Calculated properties

Al2AsGaSb2 (space group P3m1, #156) was studied in PBE, where its theoretical electronic gap between occupied and empty levels equals 0.062 eV.
HfZrO4 (space group P21/m) was studied in HSE06, where its theoretical direct band gap equals 6.018 eV.
The (100) surface of BaFLiTe (space group P4/nmm, #129) (6.7 Å film) was studied in PBE0@PBE, where its E_vac − E_CBM equals 1.71 eV.
Within PBE+D3(BJ), Bi3SbTe6 (space group Pm, #6) is found to have a ΔH_mix relative to Bi2Te3 (R-3m) and Sb2Te3 (R-3m) of 1.415 meV per atom.
Within BLYP, the (100) surface of Al2As3Ga (space group I-4m2, #119) (8.1 Å film) is found to have a VBM depth below vacuum of 5.01 eV.
Within LDA, Si4TaTi3 (space group Pmmm, #47) (remark: doubtful: it includes the strain energy of another functional's geometry) is found to have a heat of formation of -0.54 eV atom⁻¹.
Within PBEsol, a bismuth substitutional on selenium in MoSeTe3W (space group P3m1, #156) (1 in 4) (remark: doubtful: it includes the strain energy of another functional's geometry) is found to have a substitutional energy of 2.20 eV.
Al2AsSb (space group R3m, #160) was studied in PBEsol, where its lattice parameter a equals 4.189 Å and its c-axis lattice parameter equals 20.57 Å.
zinc-blende GaSb was studied in PBE+D3(BJ), where its incompressibility equals 48 GPa. In experiments on it, the bulk modulus is 56.3 GPa (zincblende).
MoN3W2 (space group P3m1, #156) was studied in r2SCAN, where its density of states within about 0.4 eV of the Fermi energy equals 0.652 states/eV per atom.
A silver substitutional on nickel in CoNiSi4 (space group P4/mmm, #123) (1 in 4) was studied in PBEsol (remark: doubtful: it includes the strain energy of another functional's geometry), where its substitutional energy equals 3.38 eV.
Within PBEsol, As2Ga4PSb (space group R3m, #160) is found to have a heat of formation of -0.25 eV atom⁻¹.
The (10-10) surface of BiCu (space group P6_3/mmc, #194) (3.8 Å film) was studied in PBEsol, where its γ_surf equals 0.45 J/m².
Within LAK, a free-standing 2D crystal of HfS2Se2Sn is found to have a theoretical bandgap energy of 0.46 eV.
CNTi4 (space group C2/m, #12) was studied in MACE-MPA-0 (machine-learned potential), where its V/N equals 13.1 Å³/atom.
Within MACE-MPA-0 (machine-learned potential), GeO8SiSn2 (space group Imm2, #44) is found to have an incompressibility of 191 GPa.
The (0001) surface of C40 TaSi2 (space group P6222) (11.0 Å film) was studied in PBE, where its average distance from each atom to its closest neighbor equals 2.594 Å, its film thickness t from the outermost nuclear positions equals 8.995 Å and its shortest nearest-neighbor distance equals 2.540 Å.
Within HSE06@PBE, the (11-20) surface of CdSe2Zn (space group R3m, #160) (12.6 Å film) is found to have an E_vac − E_CBM of 4.19 eV.
The neutral oxygen interstitial in B2Mn (space group P6/mmm, #191) (24-atom cell) was studied in SCAN, where its density of states within about 0.4 eV of the Fermi energy equals 0.250 states/eV per atom, its spin polarisation of the electronic states near the Fermi level equals -1.37 %, its net spin magnetization integrated over the cell equals 0.299 μ_B and its largest local spin magnetic moment μ_spin equals 3.042 μ_B.
The (100) surface of ZrGa3 (space group I4/mmm) (5.9 Å film) was studied in PBE, where its workfunction equals 4.06 eV.
Within PBE, the (100) surface of O2Ti-II (4.5 Å film) (remark: doubtful: it includes the strain energy of another functional's geometry) is found to have a γ_surf of 1.12 J/m². In experiments on O2Ti (rutile, P42/mnm), the mean surface energy is 2.2 J/m² (anhydrous surface).
A free-standing 2D crystal of rhombohedral Bi2Se3 (space group R-3m, #166) (2 layers) was studied in HSE06, where its theoretical direct band gap equals 0.942 eV. As measured, Bi2Se3 (tetradymite-type layered, R-3m) has an optical gap of 0.63 eV (few layers, film, 3 layers, optical absorption).
Within SevenNet-0 (machine-learned potential), C3Ge8Si3Sn6 (space group Pm, #6) is found to have an incompressibility of 58 GPa.
Within PBEsol, the (10-10) surface of wurtzite AlP (space group P63mc) (6.7 Å film) is found to have an E_vac − E_CBM of 4.04 eV.
Within LDA, CdMnSSe (space group R3m, #160) (remark: not the ground state) is found to have a total magnetic moment per atom of 1.25 μB/atom.
Within PBEsol, MgSi2 (space group R-3m, #166) (remark: doubtful) is found to have a density of states within about 0.4 eV of the Fermi energy of 0.287 states/eV per atom.
The (110) surface of rock-salt AgCl (space group Fm-3m) (15.4 Å film) was studied in PW91, where its E_vac − E_CBM equals 4.64 eV. Experimentally, AgCl (Fm-3m) has an electron affinity of 3 eV.
A free-standing 2D crystal of 2H-Te2W (4 layers) was studied in r²SCAN+rVV10, where its VBM depth below vacuum equals 4.82 eV.
NbO5V (space group Pmn2_1, #31) was studied in PET-MAD-S 1.6+D3(BJ) (machine-learned potential) (remark: without LO-TO splitting), where its highest phonon wavenumber at q = 0 (without LO–TO splitting) equals 997 cm-1.
A titanium substitutional on gallium in AlGa2N3 (space group Imm2, #44) (1 in 10) was studied in r2SCAN, where its lattice parameter a equals 3.155 Å, its b-axis lattice constant equals 9.473 Å, its c-axis lattice parameter equals 4.486 Å, its mean dopant-site bond length (CN = 4) equals 2.003 Å and its relative variation of the volume per atom equals 1.107 %.
As2GaIn (space group P3m1, #156) was studied in PBEsol, where its V/N equals 25.5 Å³/atom.
Within r2SCAN, Al2AsP (space group Pm, #6) is found to have a mean interatomic distance between arsenic and its 4 nearest neighbouring atoms of 2.445 Å.